{"formula": "CuCoS4", "sg": "P21/c", "xc": "DFT-r2SCAN", "E_f [eV/atom]": -0.31}
{"formula": "CaGaSiN3", "sg": "Cc", "xc": "DFT-PBE", "E_f [eV/atom]": -0.96}
{"formula": "Hg3Zn2(CN)4Cl2", "sg": "Cm", "xc": "DFT-r2SCAN", "E_f [eV/atom]": -0.01}
{"formula": "NaCeBr5", "sg": "I-4", "xc": "r2SCAN+rVV10", "E_f [eV/atom]": -1.69}
{"formula": "LiPdH2", "sg": "R-3m", "xc": "DFT-r2SCAN", "E_f [eV/atom]": -0.28}
{"formula": "CaNbB4", "sg": "P6/mmm", "xc": "DFT-PBEsol", "E_f [eV/atom]": -0.53}
{"formula": "PSBr", "sg": "Ama2", "xc": "optB86b-vdW", "E_f [eV/atom]": -0.22}
{"formula": "LiZn2ScO4", "sg": "R-3m", "xc": "DFT-HSE06", "E_f [eV/atom]": -2.29}
{"formula": "Ca3PCl3 perovskite", "xc": "r2SCAN+rVV10", "E_f [eV/atom]": -2.37}
{"formula": "TlYSe2", "sg": "R3m", "xc": "DFT-r2SCAN", "E_f [eV/atom]": -1.60}
{"formula": "NiGaSi", "sg": "F-43m", "xc": "DFT-PBE", "E_f [eV/atom]": -0.34}
{"formula": "AgInTe2", "sg": "Pmc21", "xc": "DFT-HSE06", "E_f [eV/atom]": -0.41, "lab value": "AgInTe2 (I-42d): formation enthalpy -123 kJ/mol, or -0.3187 eV/atom"}
{"formula": "AlOCl", "sg": "Pmmn", "xc": "r2SCAN+D4", "E_f [eV/atom]": -2.68, "lab value": "formation enthalpy -794.8 kJ/mol (powder, 298 K, solution calorimetry)"}
{"formula": "Sr6CaH12Br2", "sg": "P-6", "xc": "DFT-r2SCAN", "E_f [eV/atom]": -0.93}
{"formula": "Zr2HgN", "sg": "P6_3/mmc", "xc": "DFT-r2SCAN", "E_f [eV/atom]": -1.15}
{"formula": "ice XIc (H2O)", "xc": "r2SCAN+rVV10", "E_f [eV/atom]": -1.06, "lab value": "H2O (ice, P63/mmc): formation enthalpy -292.05 kJ/mol (298 K)"}
{"formula": "LiRhH", "sg": "P4/mmm", "xc": "vdW-DF-cx", "E_f [eV/atom]": -0.15}
{"formula": "Sr4Al6O13", "sg": "I-43m", "xc": "r2SCAN+rVV10", "E_f [eV/atom]": -3.29}
{"formula": "Cs2AcIO6", "sg": "Fm-3m", "xc": "DFT-HSE06", "E_f [eV/atom]": -1.60}
{"formula": "LaPdBi", "sg": "P6_3mc", "xc": "DFT-r2SCAN", "E_f [eV/atom]": -1.05}
{"formula": "Ta3VRu2", "sg": "Cmmm", "xc": "r2SCAN+rVV10", "E_f [eV/atom]": -0.39}
{"formula": "BaAlGeH", "sg": "P3m1", "xc": "DFT-HSE06", "E_f [eV/atom]": -0.60}
{"formula": "Cs2Tl2V2O7", "sg": "P-3m1", "xc": "DFT-r2SCAN", "E_f [eV/atom]": -2.20}
{"formula": "L21 Pd2HfAl", "xc": "DFT-r2SCAN", "E_f [eV/atom]": -0.84}
{"formula": "layered LiRhO2", "xc": "DFT-r2SCAN", "E_f [eV/atom]": -1.42}
{"formula": "NaSbSe2", "sg": "R-3m", "xc": "DFT-r2SCAN", "E_f [eV/atom]": -0.72}
{"formula": "FeTiS", "sg": "F-43m", "xc": "DFT-r2SCAN", "E_f [eV/atom]": -0.62}
{"formula": "Cu2GaAlSe4", "sg": "I-4", "xc": "DFT-r2SCAN", "E_f [eV/atom]": -0.66}
{"formula": "InF3", "sg": "R-3c", "xc": "DFT-r2SCAN", "E_f [eV/atom]": -2.80, "lab value": "formation enthalpy -1189 kJ/mol"}
{"formula": "NbS", "sg": "I4_1md", "xc": "DFT-r2SCAN", "E_f [eV/atom]": -1.08}
{"formula": "LiAuNb2O6", "sg": "R3", "xc": "r2SCAN+rVV10", "E_f [eV/atom]": -2.28}
{"formula": "Li2RhPb", "sg": "F-43m", "xc": "DFT-r2SCAN", "E_f [eV/atom]": -0.34}